Computed values

With r2SCAN+rVV10, we obtain for Cu<sub>3</sub>(SeO<sub>3</sub>)<sub>2</sub>F<sub>2</sub> (space group C2/m) a mean phonon frequency (Cu) of 202 cm-1, a mean phonon frequency (Se) of 248 cm-1, a mean phonon frequency (O) of 452 cm-1 and a mean phonon frequency (F) of 213 cm-1. Calculations on rhombohedral Cs<sub>4</sub>PbBr<sub>6</sub> with r2SCAN+rVV10 yield a mean phonon frequency (Cs) of 54 cm-1, a mean phonon frequency (Pb) of 67 cm-1 and a mean phonon frequency (Br) of 77 cm-1. With r2SCAN+rVV10, we obtain for Zn<sub>2</sub>P<sub>2</sub>S<sub>6</sub> (space group C2/m) a mean phonon frequency (Zn) of 104 cm-1, a mean phonon frequency (P) of 414 cm-1 and a mean phonon frequency (S) of 253 cm-1. Calculations on Cs<sub>2</sub>PbCl<sub>6</sub> (cesium lead chloride) (space group Fm-3m) with r2SCAN+rVV10 yield a mean phonon frequency (Cs) of 55 cm-1, a mean phonon frequency (Pb) of 104 cm-1 and a mean phonon frequency (Cl) of 152 cm-1. Calculations on KEuSiS4 (space group P21) with r²SCAN yield a mean phonon frequency (K) of 89 cm-1, a mean phonon frequency (Eu) of 95 cm-1, a mean phonon frequency (Si) of 382 cm-1 and a mean phonon frequency (S) of 226 cm-1. Calculations on Mn<sub>3</sub>GeC (space group I4/mcm) with r²SCAN yield a mean phonon frequency (Mn) of 226 cm-1, a mean phonon frequency (Ge) of 177 cm-1 and a mean phonon frequency (C) of 562 cm-1. With r²SCAN, we obtain for Bi2CuIrO8 (space group Cmmm) a mean phonon frequency (Bi) of 130 cm-1, a mean phonon frequency (Cu) of 184 cm-1, a mean phonon frequency (Ir) of 188 cm-1 and a mean phonon frequency (O) of 389 cm-1. With r²SCAN, we obtain for BiPtAlO6 (space group P-31c) a mean phonon frequency of 394 cm-1, a Debye temperature of the mean phonon frequency of 756 K, a widest phonon gap of 69 cm-1, a zero point energy of 73.3 meV/atom and an isochoric specific heat at 298 K of 0.310 J/(g K). Calculations on SrV6O11 (space group Cc) with r2SCAN+U yield a mean phonon frequency (Sr) of 109 cm-1, a mean phonon frequency (V) of 288 cm-1 and a mean phonon frequency (O) of 432 cm-1. Calculations on Cu<sub>2</sub>HgGeSe<sub>3</sub>S (space group Cm) with r²SCAN yield a mean phonon frequency (Cu) of 115 cm-1, a mean phonon frequency (Hg) of 58 cm-1, a mean phonon frequency (Ge) of 191 cm-1, a mean phonon frequency (Se) of 154 cm-1 and a mean phonon frequency (S) of 258 cm-1. Calculations on Sr5Bi3 (space group P63/mcm) with r2SCAN+rVV10 yield a mean phonon frequency (Sr) of 95 cm-1 and a mean phonon frequency (Bi) of 68 cm-1. Calculations on CuC4N2H4Cl2 (space group C2/m) with r2SCAN+rVV10 yield a mean phonon frequency (Cu) of 175 cm-1, a mean phonon frequency (C) of 862 cm-1, a mean phonon frequency (N) of 749 cm-1, a mean phonon frequency (H) of 1680 cm-1 and a mean phonon frequency (Cl) of 162 cm-1. Calculations on Ag<sub>2</sub>CdGeS<sub>4</sub> (space group I-42m) with r²SCAN yield a mean phonon frequency (Ag) of 67 cm-1, a mean phonon frequency (Cd) of 92 cm-1, a mean phonon frequency (Ge) of 203 cm-1 and a mean phonon frequency (S) of 252 cm-1. Calculations on TiW intermetallic (space group P2<sub>1</sub>/m) with r²SCAN yield a mean phonon frequency (Ti) of 211 cm-1 and a mean phonon frequency (W) of 133 cm-1. With r2SCAN+U, we obtain for ZnCoGeO4 (space group P4122) a mean phonon frequency (Zn) of 187 cm-1, a mean phonon frequency (Co) of 224 cm-1, a mean phonon frequency (Ge) of 280 cm-1 and a mean phonon frequency (O) of 482 cm-1. With r²SCAN, we obtain for NbAs (niobium arsenide) (space group I4<sub>1</sub>md) a mean phonon frequency of 205 cm-1, a Debye temperature of the mean phonon frequency of 393 K, a widest phonon gap of 0 cm-1, a zero point energy of 38.1 meV/atom and an isochoric specific heat at 298 K of 0.273 J/(g K). Measurements on it find a Debye temperature of 450 K (Weyl semimetal phase, single crystal, calorimetric, thermal relaxation calorimetry).